* kesterite CZTS: revPBE lowest optical phonon frequency at Γ (imaginary shown as negative) 68.21 cm^-1
* 2H-gallium arsenide, ε_biax = +1.5% in the (0001) plane: GFN1-xTB (tight binding) average volume per atom 24.6 Å^3/atom [observed: unstrained GaAs (F-43m): volume = 22.59 Å³/atom (diffraction)]
* rhombohedral HfN₅Ti₂Zr₂ (R3m, rhombohedral): DFT-PBEsol average volume per atom 10.7 Å^3/atom
* hexagonal Mo₂Se₈TiW (P6̄m2, hexagonal): PBE+D3(BJ) average volume per atom 20.0 Å^3/atom
* SbNbC2, sheet: DFT-PBE (remark: doubtful) valence band maximum below the vacuum level 5.90 eV
* hexagonal Mn₂SeTe (P6̄m2, hexagonal): DFT-PBEsol E_f -0.19 eV atom⁻¹
* rhombohedral Mn₄O₈Zn (R3̄m, rhombohedral): DFT-PBEsol average volume per atom 10.5 Å^3/atom
* cubic indium suboxide (Pn3̄m, cubic): DFT-r2SCAN lowest optical phonon frequency at Γ (imaginary shown as negative) -84.86 cm^-1
* MnFeCo6 (P4/mmm): WC magnetic moment 0.76 Bohr magnetons per atom
* rhombohedral Au₃Fe₃O₈ (R32, rhombohedral), ε_biax = -1% in the (0001) plane: DFT-PBE density of states within about 0.4 eV of the Fermi energy 0.581 states/eV per atom, near-E_F spin polarization -57.82 %, maximum local spin moment 2.447 μB, strain energy E_s 1.099 meV/atom, mean in-plane stress σ_∥ (positive = tensile) -1.391 GPa
* trigonal O₉Pb₃Ti₂Zr (P3̄m1, trigonal): r2SCAN+rVV10 average electron effective mass 0.69 mₑ
* orthorhombic CoGeMgO₄ (Imma, orthorhombic), ε_biax = +1% in the (010) plane: DFT-HSE06 calculated energy band gap 3.26 eV